First-principles data

compound, space group, functional, computed least direct gap [eV], quasiparticle weight at valence top, quasiparticle weight at conduction bottom, computed band gap with spin-orbit coupling [eV], computed least direct gap with spin-orbit coupling [eV], experiment
CdZnSeS, R3m, GW (G₀W₀@r²SCAN), 1.95, 0.77, 0.80, 1.83, 1.83, "Cd0.5Zn0.5S0.5Se0.5 (wurtzite, P63mc): band gap = 2.45 eV (film, 300 K, optical transmission)"